{"formula": "2H-Se2W", "sg": "P6_3/mmc, #194", "xc": "MACE-MPA-0+D3(BJ) (machine-learned potential)", "volume per atom [A^3/atom]": 21, "experiment": "volume = 20.26 Å³/atom (diffraction)"}
{"formula": "TiTaCu2", "sg": "Fm-3m", "xc": "LDA", "volume per atom [A^3/atom]": 14}
{"formula": "ordered Cd0.5Zn0.5S", "sg": "P-4m2, #115", "case": "-0.8% uniaxial strain parallel to [001]", "xc": "Stillinger-Weber (force field)", "volume per atom [A^3/atom]": 22}
{"formula": "Pb2SeTe", "sg": "Pmm2", "xc": "PBEsol", "volume per atom [A^3/atom]": 31}
{"formula": "AsPdSr", "sg": "Cmcm, #63", "xc": "vdW-DF2", "volume per atom [A^3/atom]": 26}
{"formula": "ordered In0.25Al0.75Sb", "sg": "R3m, #160", "xc": "SCAN+rVV10", "volume per atom [A^3/atom]": 30}
{"formula": "ordered Ge0.25Si0.75", "sg": "P2/m, #10", "xc": "HISS", "volume per atom [A^3/atom]": 20}
{"formula": "C3MoTaW", "sg": "P-6, #174", "xc": "PET-OMat-S (machine-learned potential)", "volume per atom [A^3/atom]": 11}
{"formula": "AlBInSb3", "sg": "P3m1, #156", "xc": "MACE-MPA-0 (machine-learned potential)", "volume per atom [A^3/atom]": 28}
{"formula": "HgZn3S4", "sg": "P-43m", "xc": "LDA", "volume per atom [A^3/atom]": 20}
{"formula": "InCu", "sg": "P63/mmc", "case": "at 20 GPa", "xc": "r²SCAN", "volume per atom [A^3/atom]": 16}
{"formula": "Ga2N2V5Zr", "sg": "Amm2, #38", "xc": "PET-OMat-S (machine-learned potential)", "volume per atom [A^3/atom]": 13}
{"formula": "C2V2W", "sg": "R-3m, #166", "xc": "TPSS", "volume per atom [A^3/atom]": 11}
{"formula": "Ca2Ga3Y", "sg": "P4/mmm, #123", "xc": "PBEsol", "volume per atom [A^3/atom]": 23}
{"formula": "ordered Mg0.5Zn0.5O", "sg": "Pmmn, #59", "case": "+3% (100) biaxial strain", "xc": "optB88-vdW", "volume per atom [A^3/atom]": 10}
{"formula": "NbIrCo", "sg": "P63/mmc", "xc": "PET-OMat-S (machine-learned potential)", "volume per atom [A^3/atom]": 14}